Simulation summary

[HSE06] α-tellurium(IV) oxide (space group P4₁2₁2): calculated bandgap energy = 4.16 eV; vs expt.: band gap = 3.58 eV (powder, 295 K, diffuse reflectance)
[HSE06] MnV₃Sb₂P₆O₂₄ (space group P1): calculated bandgap energy = 1.69 eV
[HSE06] Rh₂CrK₂S₆ (space group C2/m): calculated bandgap energy = 0.00 eV
[r2SCAN+rVV10] BiTm₂K₃Te₆ (space group C2/m) (remark: 4f levels left out): calculated bandgap energy = 2.38 eV
[r2SCAN+rVV10] SnMnBa₂Te₅ (space group Cmc2₁): calculated bandgap energy = 0.00 eV
[HSE06] UFeBa₃Se₆ (space group R3̄c): calculated bandgap energy = 1.90 eV
[HSE06] perovskite strontium plutonate: calculated bandgap energy = 2.61 eV
[r2SCAN] Mo3CoB3 (space group Cmcm): calculated bandgap energy = 0.00 eV